compound & space group & system & functional & result & experiment \\
\hline
Zr2Ir3Si5 & Ibam & (101) surface & r2SCAN & E$_{surf}$ 1.5 J m⁻² & - \\
distrontium iridium tetroxide & I4/mmm & - & r2SCAN & bulk modulus K 149 GPa & Sr2IrO4 (I41/acd): bulk modulus = 162 GPa (20 K, synchrotron powder XRD in a diamond anvil cell with helium) \\